With PET-OMat-S+D3(BJ) (machine-learned potential), we obtain for As2S2Te in I41md a formation energy of 0.0 eV per atom.
Calculations on a neutral Si monovacancy in C8 Nb1 Si4 Ta3 in I-4m2 (32-atom cell, from the pure elements) with DFT (PBE) (remark: doubtful: it includes the strain energy of another functional's geometry) yield a formation energy of 1.9 eV.
With optB88-vdW, we obtain for a neutral Ag monovacancy in silver copper oxide (AgCu<sub>3</sub>O<sub>2</sub>) in R-3m (24-atom cell, from the pure elements) (remark: doubtful: it includes the strain energy of another functional's geometry) a formation energy of 0.6 eV.
With mBJ, we obtain for chalcopyrite AgGaS2 in I-42d a calculated widest gap near the Fermi level of 2.008 eV and a calculated gap between filled and empty levels of 2.008 eV. When it is measured, the band gap is 2.73 eV.
With DFT (r2SCAN), we obtain for a Br1 I5 Rb2 Si1(100) slab in I4mm (7.9 Å film) a mean distance to the nearest neighbour of 2.845 Å, a distance between the film's outermost nuclei of 7.524 Å and a shortest distance between two atoms of 2.398 Å.
With r2SCAN+D3(BJ)-ATM, we obtain for a neutral Zn vacancy in ZnCdTi2O6 in R3 (40-atom cell) a net spin moment of the cell of 2 μB and a largest spin moment on one atom of 0.139 μB.
Calculations on As1 Ga1 In5 Sb5 in Cm with PET-OMat-S (machine-learned potential) yield a shear modulus (Hill average) of 19.49 GPa, a Young's modulus (Hill average) of 50.03 GPa, a highest zone-centre vibration of the computed cell of 193.5 cm⁻¹, an energy of mixing from Ga6AsSb5 and In6AsSb5 in the Cm structure of 15.68 meV/atom, a Poisson's ratio (Hill average) of 0.284 and a Vickers hardness (empirical estimate) of 2.943 GPa.
With DFT (PBE), we obtain for a N dopant on an O site (next to 1 Al and 1 Ta) in lead aluminum tantalum oxide (Pb<sub>2</sub>AlTaO<sub>6</sub>) in P4/mmm (1 in 18) a lattice constant a of 3.973 Å, a lattice constant c of 7.987 Å, a mean distance from the doped site to its 2 nearest neighbours of 2.026 Å and a change in volume per atom of 0.308 %.